DFT results

## CuCr<sub>2</sub>Se<sub>4</sub> (space group No. 12)
r2SCAN+rVV10 results
formation energy from the elements: -0.64 eV atom⁻¹

## AgUVO<sub>6</sub> (space group No. 14)
r2SCAN+U results
cell volume per atom: 14.6 Å^3/atom
measured: volume = 14.01 Å³/atom (diffraction)